Calculated properties

formula, space group, case, lab value, theory, remark, result
BeMgTe₂, "I4̄2d, #122", -, -, a fit to the RPA's screening (on r2SCAN's bands), -, inverse range of the screening 1.15 Å⁻¹
Sr₂SiO₄ (distrontium silicate), "Pna2₁, #33", -, -, HSE06, -, calculated band gap 6.2 eV
Hf₂ScN₃, "I4/mmm, #139", -, -, r2SCAN, -, formation energy -2.0 eV per atom
V₄LaSr₇O₁₆, "P4mm, #99", -, -, r2SCAN, the magnetic order is undecided, largest atomic moment 1.07 μB; magnetisation 0.01 T; size of the spin polarisation at Fermi level 56 %; lead of parallel spins over the best other order -1 meV per magnetic atom
TcMo₂Ge, "P4₂/mmc, #131", (210) surface, -, PBEsol, -, work function 4.5 eV
TcTa, "Pm3̄m, #221", -, -, "r2SCAN, from the optical spectrum", -, plasma energy of the free electrons 5.40 eV
PbMg₃O, "Pm3̄m, #221", "temperature: 300, bands: hse06, doping: 20", -, "Boltzmann transport at a constant relaxation time (r2SCAN's bands fitted to HSE06's, with spin-orbit coupling)", -, Seebeck coefficient with 10²⁰ electrons per cm³ at 300 K from the bands alone 13 μV/K; conductivity mass with 10²⁰ electrons per cm³ at 300 K 0.15 mₑ; complexity factor with 10²⁰ electrons per cm³ at 300 K 5.3; Seebeck coefficient with 10²⁰ holes per cm³ at 300 K from the bands alone 25 μV/K; conductivity mass with 10²⁰ holes per cm³ at 300 K 0.18 mₑ; complexity factor with 10²⁰ holes per cm³ at 300 K 12.9
ZnAgPd₂, "I4/mmm, #139", (110) surface, -, r2SCAN, -, surface energy 1.2 J/m²
xenotime YPO4, I41/amd, -, "thermal conductivity 12.02 W/(m K) (polycrystal, 98% dense, 293 K, from thermal diffusivity and specific heat)", Slack's formula on r2SCAN's elastic constants, -, lattice thermal conductivity at 300 K by Slack's formula 7.0 W/(m K)
AlMg₂LiS₄, "I4̄, #82", -, -, r2SCAN, -, electronic permittivity by r2SCAN 3.87
Sn2GeSi, P63mc, -, -, HSE06, -, calculated least direct gap 0.42 eV
Bi3PdGe2Sb3O18, P312, -, -, r2SCAN+rVV10, -, net magnetic moment 0.0 μB per atom
Ga₂InPt₃, "P6/mmm, #191", spin-orbit: if heavy, -, "the Boltzmann equation for a metal (r2SCAN, scaled by Ziman's formula, with PBEsol's spin-orbit correction)", -, "phonon-limited resistivity at 77 K by Ziman's formula in r2SCAN, with any correction for spin-orbit coupling 3.40 μΩ cm"
orthorhombic distrontium germanide, -, -, -, HSE06, -, calculated least direct gap 0.81 eV
V3O4, I-43m, -, -, r2SCAN, -, volume 10 Å³ per atom
In₆S₇ (hexaindium heptasulfide), "P2₁/m, #11", -, -, "derived from AMSET without the carriers' screening of phonons (r2SCAN's bands fitted to HSE06's, with spin-orbit coupling), and from the phonons' Boltzmann equation (r2SCAN)", -, peak figure of merit with electrons at 600 K for the lattice scaled from 300 K 0.48
ZrN (zirconium(III) nitride), "P6₃/mmc, #194", "wavelength: 633, thickness: 10", -, PBEsol, -, least plasma energy over polarisations 3.59 eV; ratio of the second-greatest to the greatest of the three principal plasma energies 0.48; reflectance at 633 nm 36 %; plasmonic quality −ε1/ε2 at 633 nm 0.00; lightness L* 65; redness a* 2
CuIn4N4, P-6m2, -, -, r2SCAN, -, transmittance of daylight through a film 200 nm thick 4 %; plasmonic quality −ε1/ε2 at 555 nm 0.00; reflectance at 555 nm 21 %; contrast of the reflectance between polarisations at 555 nm 11 points
CuBS₂, "I4̄2d, #122", carriers: electrons, -, "full matrix elements in PBEsol, on HSE06's bands", -, electron mobility from full matrix elements 810 cm²/(V s)
Tm₅Ca₂S₈, "I4/mmm, #139", -, -, r2SCAN, -, width of the clear window above the lowest plasmon 0.00 eV; width of the hyperbolic range of photon energy 0.00 eV; chroma C* 28; lightness L* 31; redness a* 28; yellowness b* -3
PtPdAg₂S₄, "P2/m, #10", -, -, HSE06, -, volume 20 Å³ per atom
ordered Sn₀.₂₅Ge₀.₇₅O₂, "Immm, #71", -, -, evGW0 from r2SCAN, -, least direct gap by evGW0 4.05 eV
Sc₄BiSi₂O₄, "I4/mmm, #139", -, -, r2SCAN, -, volume 16 Å³ per atom
CuAlO2, I-4m2, -, CuAlO2 (R-3m): bulk modulus 200 GPa (high-pressure X-ray diffraction), r2SCAN+U, -, bulk modulus 131 GPa
cubic BAs, F-43m, "gap: HSE06, wavelength: 589, thickness: 500", "refractive index 3.04 (zincblende, at 908 nm)", "an independent-particle absorption spectrum (r2SCAN, shifted to HSE06's gap)", -, calculated height of the onset of absorption above the band gap 2.28 eV; refractive index at 589 nm 3.06; birefringence at 589 nm 0.000
Zr2TiS3Cl3, P21/m, -, -, r2SCAN+rVV10, -, bulk modulus 29 GPa
TaAg₃Te₄, "P4̄3m, #215", temperature: 300, -, HSE06, -, lattice thermal conductivity in its best direction at 300 K by the Boltzmann equation in HSE06 2.12 W/(m K); mean lattice thermal conductivity with one isotope of each element at 300 K by the Boltzmann equation in HSE06 2.13 W/(m K); share of the heat-carrying phonons' scattering that is by four-phonon collisions at 300 K by the Boltzmann equation in HSE06 30.6 %; free path beyond which half of the heat is carried at 300 K by the Boltzmann equation in HSE06 90.8 nm; lattice thermal conductivity along a at 300 K by the Boltzmann equation in HSE06 2.12 W/(m K); lattice thermal conductivity along b at 300 K by the Boltzmann equation in HSE06 2.12 W/(m K)
PdAu3H, P4/nmm, -, -, r2SCAN, -, density 16.48 g/cm³; energy above competing phases 52 meV/atom; states at Fermi level 0.22 per eV per atom
Ga₁₄Zn₃Ta₂Ge, "R3̄m, #166", -, -, r2SCAN, -, net magnetic moment 0.0 μB per atom
Ni₂Gd₂O₇, "Fd3̄m, #227", -, -, HSE06, -, calculated band gap 1.6 eV
Nb₂MgO₄, "Pnnm, #58", -, -, "r2SCAN with the gap of HSE06, with independent particles", -, film's extinction coefficient k at 365 nm 0.86; film's refractive index n at 365 nm 3.37
ordered Mg₀.₂Zn₀.₈Se, "P3m1, #156", -, -, HSE06, -, calculated band gap 2.5 eV